Calculated properties

Q: What does rev-vdW-DF2 give for WMoSeTe₃ (space group P3m1) (-2.4% biaxial strain in the (0001) plane)?
A: The energy relative to the unstrained cell is 15.47 meV/atom and the mean in-plane stress, positive in tension is -4.395 GPa.

Q: What does DFT-PBEsol give for a sheet of In2SeS (+4% uniaxial strain in its plane, at right angles to a shortest lattice vector, other dimensions held)?
A: The mean distance to the nearest neighbour is 2.569 Å, the height between the outermost atoms is 5.322 Å, the shortest distance from Se to its first shell of neighbours is 2.642 Å and the longest distance from Se to its first shell of neighbours is 2.668 Å.

Q: What does DFT-r2SCAN give for MnPt2Pd9 (space group P-3m1) (on the lattice of MnPt2Ni9) (remark: doubtful)?
A: The density of states within about 0.4 eV of the Fermi level is 0.939 states/eV per atom and the spin polarisation near the Fermi level is 0.52 %.

Task: estimate the optB88-vdW result for a freestanding sheet of ZrSnS₂Se₂ (-2% uniaxial strain along a shortest lattice vector).
Answer: uniaxial stress, positive in tension -1.516 N/m

Task: estimate the PET-OMAD-S (machine-learned potential) result for Pb6Zn2S3Se5 (space group Pm).
Answer: volume 26.4 Å³/atom

Q: What does DFT-PBEsol give for a freestanding sheet of WMoS₄?
A: The mean in-plane Young's modulus of the sheet is 141.0 N/m.

Task: estimate the PBE+U result for Cr2S2O9 (space group Fdd2).
Answer: largest spin moment on one atom 1.250 μB

Task: estimate the DFT-r2SCAN result for In2NP (space group R3m).
Answer: density 5.588 g/cm³, mean distance to the nearest neighbour 2.276 Å, lattice constant a 3.842 Å, lattice constant c 19.16 Å and mean distance from the In site to its first shell of neighbours 2.266 Å

Task: estimate the DFT (LDA) result for ZrTiI₈ (space group P2) (remark: doubtful).
Answer: electron effective mass 2.18 m_e

Task: estimate the DFT-PBE result for wurtzite cadmium sulfide (at 2 GPa).
Answer: change in volume -3.389 %

Task: estimate the WC result for NaMoO₂ (space group R3̄m) (-1.2% biaxial strain in the (0001) plane).
Answer: density of states within about 0.2 eV of the Fermi level 0.246 states/eV per atom and mean Fermi velocity 6.484 10⁵ m/s

Q: What does GFN1-xTB (tight binding) give for In₂PAs (space group P3m1) (-0.5% uniaxial strain along [0001]) (remark: without LO-TO splitting)?
A: The highest zone-center phonon is 328 cm-1.

Q: What does HSE06@PBE give for rhombohedral antimony triiodide (space group R3̄) (at 4 GPa)?
A: The theoretical band gap is 2.44 eV.
In the lab, SbI3 (R-3) at ambient pressure shows a band gap of 2.3 eV.

Task: estimate the PET-OMAD-S (machine-learned potential) result for Hf2Ti2C3N (space group R-3m) (+3% uniaxial strain along [0001]).
Answer: volume 11.1 Å³/atom

Task: estimate the DFT-PBE result for Cs₂SnGeBr₆ (space group P4/m) (+0.8% biaxial strain in the (100) plane) (remark: doubtful: the gap is so narrow that the bands may be inverted).
Answer: electron effective mass 0.09 m_e

Task: estimate the PBE+D3(BJ) result for BaAlGe (space group P6̄m2) (+1.5% biaxial strain in the (0001) plane).
Answer: theoretical band gap 0.00 eV
Experimentally, unstrained BaAlGe (P-6m2) has a band gap of 0 eV (a metal, no gap).

Task: estimate the DFT-PBE result for SrTaNb₂O₆ (space group Amm2) (remark: doubtful).
Answer: density of states within about 0.2 eV of the Fermi level 0.312 states/eV per atom

Q: What does DFT-PBEsol give for TiRhAl₂ (space group I4/mmm)?
A: The density of states within about 0.2 eV of the Fermi level is 0.893 states/eV per atom, the mean Fermi velocity is 2.197 10⁵ m/s, the spin polarisation near the Fermi level is 77.56 % and the largest spin moment on one atom is 0.870 μB.

Q: What does DFT-PBEsol give for SnSiO₄ (space group Cmmm) (+2.4% biaxial strain in the (010) plane)?
A: The lattice constant a is 6.429 Å, the lattice constant b is 6.402 Å, the lattice constant c is 3.027 Å, the density is 5.618 g/cm³, the mean distance to the nearest neighbour is 1.881 Å and the shortest distance from O to its first shell of neighbours is 1.814 Å.

Q: What does DFT-PBE give for FeCo₂Sn₃ (space group Cmmm) (-1% uniaxial strain along [100])?
A: The magnetic moment is 0.27 μB/atom.

Q: What does PW91 give for 3C-aluminum nitride (-1% biaxial strain in the (111) plane)?
A: The volume is 10.5 Å³/atom.
Experiment gives unstrained AlN (P63mc) a volume of 10.43 Å³/atom (diffraction).

Q: What does DFT-PBE give for cobalt orthosilicate (Co₂SiO₄) (space group Fd3̄m) (at 4 GPa)?
A: The volume is 9.5 Å³/atom.
As measured, Co2SiO4 (Pnma) at ambient pressure has a volume of 10.57 Å³/atom (diffraction).

Q: What does PBE+D3(BJ) give for In₄P₂AsSb (space group P4̄2m)?
A: The formation energy is -0.12 eV/atom.

Q: What does DFT-HSE06 give for ZnCdHgSe₃ (space group P3m1)?
A: The theoretical smallest direct gap is 0.928 eV.

Task: estimate the DFT-PBEsol result for InGaSbP (space group R3m).
Answer: density 5.172 g/cm³, mean distance to the nearest neighbour 2.522 Å, lattice constant a 4.249 Å, lattice constant c 83.12 Å and mean distance from the P site to its 4 nearest neighbours 2.522 Å

Q: What does PET-MAD-S 1.6 (machine-learned potential) give for Zn₂SeTe (space group R3̄m) (remark: without LO-TO splitting)?
A: The highest zone-center phonon is 166 cm-1.

Q: What does PET-OMat-S (machine-learned potential) give for Tl₅Te₃ (space group I4/mcm) (-2% biaxial strain in the (100) plane)?
A: The energy relative to the unstrained cell is 3.616 meV/atom and the mean in-plane stress, positive in tension is -0.899 GPa.

Task: estimate the revPBE result for Fe₂CoNi (space group Fm3̄m).
Answer: theoretical band gap 0.00 eV

Q: What does DFT-r2SCAN give for In₂Ga₂P₃As (space group R3m)?
A: The theoretical smallest direct gap is 0.648 eV.

Task: estimate the DFT-r2SCAN result for Si₂GeO₆ (space group C222).
Answer: theoretical band gap 5.16 eV

Task: estimate the DFT-PBEsol result for yttrium orthoaluminate (YAlO₃) (space group R32) (remark: doubtful).
Answer: hole mass (harmonic mean over directions) 1.652 m_e

Q: What does DFT-r2SCAN give for ZrPtSSe₃ (space group P3m1)?
A: The theoretical band gap is 0.00 eV.